Q: What does r²SCAN give for ReMoS₂Te₂ in Imm2?
A: The lattice constant a is 7.036 Å, the lattice constant b is 7.355 Å and the lattice constant c is 10.29 Å.

Task: estimate the GGA-PBE result for a neutral Y vacancy (V(Y)) (site 3 of 3) in InSc₂Y₃N₆ in Pm (supercell of 24 atoms) (remark: doubtful: the moment doesn't fit the electron count, so bands are partly filled on this k-mesh).
Answer: net spin moment of the cell 1.811 μB and largest spin moment on one atom 0.411 μB

Q: What does r²SCAN give for a neutral Fe vacancy in marcasite FeTe2 in Pnnm (24-atom cell, Te-rich)?
A: The formation energy is 0.97 eV.

When SiO2 (P3221) is measured, the formation enthalpy is -910.6 kJ/mol (298.15 K, CODATA key value).
Task: estimate the SevenNet-0 (machine-learned potential) result for beta-tridymite SiO2 in P63/mmc.
Answer: formation energy -2.83 eV/atom

Q: What does PET-OMat-S (machine-learned potential) give for AlCoTi₄N₂ in P6̄m2 (remark: without LO-TO splitting)?
A: The highest zone-center phonon frequency is 573 cm-1.

Task: estimate the GGA-PBE result for the (010) surface of SnGe₂SeTe₂ in Cm (6.3 Å thick film).
Answer: calculated smallest direct gap 0.912 eV

Q: What does optB88-vdW give for neutral interstitial Li (Liᵢ) in Mo₂WTaSe₈ in P3m1 (supercell of 36 atoms)?
A: The density of states within about 0.4 eV of the Fermi level is 0.306 states/eV per atom.

Q: What does GGA-PBEsol give for a N dopant on an O site (N(O)) (site 1 of 3) in FeCaSi₂O₆ in C2/c (doped with 4.17% nitrogen)?
A: The lattice constant a is 9.921 Å, the lattice constant b is 8.832 Å, the lattice constant c is 5.213 Å, the mean distance from the doped site to its nearest neighbour is 1.652 Å and the change in volume per atom is 0.092 %.

Task: estimate the GGA-PBEsol result for a two-dimensional crystal of MoW₂Te₄Se₂.
Answer: electron affinity 3.59 eV

Task: estimate the GGA-PBE result for MnCoFe3Ni3 in P-4m2.
Answer: formation energy 0.04 eV/atom

In the lab, MgO (Fm-3m) shows a mean surface energy of 1 J/m² (298 K, in vacuum or inert gas).
Q: What does LDA give for the (112̄0) surface of h-magnesium oxide (8.8 Å thick film) (remark: doubtful: it includes the strain energy of another functional's geometry)?
A: The surface energy is 1.50 J/m2.

Task: estimate the GGA-PBEsol result for the (112̄0) surface of Mg₃P₂ (magnesium phosphide) in P3̄m1 (10.3 Å thick film).
Answer: ionization energy 4.40 eV

Q: What does MS2 give for a neutral Ni-on-Co antisite defect (Ni(Co)) in AlNiCoRu in F4̄3m (relative to the pure elements, supercell of 32 atoms) (remark: doubtful: it includes the strain energy of another functional's geometry)?
A: The formation energy is -0.28 eV.

Task: estimate the GGA-PBE result for a (101̄0) surface slab of Pd (palladium) (slab thickness of about 9 Å).
Answer: work function 5.11 eV

Q: What does GGA-PBEsol give for the (100) surface of La₃SiI₅ in P1̄ (7.8 Å thick film)?
A: The surface energy is 0.27 J/m2.

Task: estimate the LDA result for the (001) surface of ordered Ge₀.₄Si₀.₆ in C2/m (5.3-Å-thick slab passivated with hydrogen) (remark: doubtful: it includes the strain energy of another functional's geometry).
Answer: surface energy relative to the bulk and H2 molecules 0.239 J/m²

Q: What does GGA-PBEsol give for ZnPbO₂ in P4/nmm?
A: The lattice constant a is 3.974 Å and the lattice constant c is 8.885 Å.

Task: estimate the rSCAN result for a S dopant on a P site (S(P)) (next to 3 Al and 1 P) in ordered Ga₀.₅Al₀.₅P in R3m (site fraction 1/14).
Answer: net spin moment of the cell 1 μB and largest spin moment on one atom 0.273 μB

Task: estimate the LDA result for a sheet of FeS.
Answer: density of states within about 0.4 eV of the Fermi level 0.541 states/eV per atom

Task: estimate the GGA-PBE result for InTi₂C MAX phase.
Answer: density of states within about 0.4 eV of the Fermi level 0.360 states/eV per atom

Q: What does GGA-PBEsol give for ordered Hf₀.₅Ti₀.₅N in Pmmn?
A: The density of states within about 0.2 eV of the Fermi level is 0.357 states/eV per atom.

Task: estimate the PBE+D3(BJ) result for VHfS₄ in P2/c.
Answer: calculated band gap 0.00 eV

Q: What does PET-OMat-S (machine-learned potential) give for Al₅CuAg₄ in P6̄m2?
A: The shear modulus (Hill average) is 34.43 GPa, the Young's modulus (Hill average) is 92.12 GPa, the elastic constant C11 is 133.1 GPa, the elastic constant C12 is 70.61 GPa, the elastic constant C13 is 69.76 GPa and the elastic constant C33 is 171.2 GPa.

Task: estimate the LDA result for neutral interstitial N (Nᵢ) in AgTi₂ in I4/mmm (27-atom supercell at +2% equibiaxial strain parallel to (001), Ti-rich growth conditions) (remark: doubtful: it includes the strain energy of another functional's geometry).
Answer: formation energy -3.39 eV

Q: What does LDA give for Ru₃Sc₂ZrP₃ in Amm2 (remark: doubtful: the cell and its end members may not have kept one structure)?
A: The energy of mixing from ScRuP and ZrRuP in the P-62m structure is 5.257 meV/atom.

Task: estimate the B3LYP result for PbSi₄Ge₅ in I4̄.
Answer: calculated widest gap near the Fermi level 1.482 eV and calculated gap between filled and empty levels 1.482 eV

When CuInSe2 (I-42d) is measured, the bulk modulus is 62 GPa (chalcopyrite).
Task: estimate the r2SCAN+rVV10 result for alpha-copper indium diselenide.
Answer: bulk modulus 65 GPa

Q: What does GGA-PBE give for the (100) surface of InAl2P2As in Imm2 (4.0 Å film)?
A: The electron affinity is 3.82 eV.

Q: What does GGA-PBEsol give for a neutral B vacancy (V(B)) in MgNaBO₃ in C2/c (relative to the pure elements, supercell of 36 atoms)?
A: The formation energy is 10.24 eV.

Q: What does GGA-PBE give for a Cu dopant on an Ir site (Cu(Ir)) in Pd₂Ir in P3̄m1 (site fraction 1/9)?
A: The substitution energy is -0.15 eV.

Q: What does PET-OMat-S (machine-learned potential) give for PdNi₂TaTi₂Ge₃ in Amm2?
A: The transverse speed of sound in a polycrystal is 2.748 km/s and the elastic Debye temperature is 373.4 K.

Task: estimate the PBE+D3(BJ) result for a two-dimensional crystal of MoW₂S₆ in Cm (number of layers: 2) (remark: doubtful).
Answer: ionization energy 5.26 eV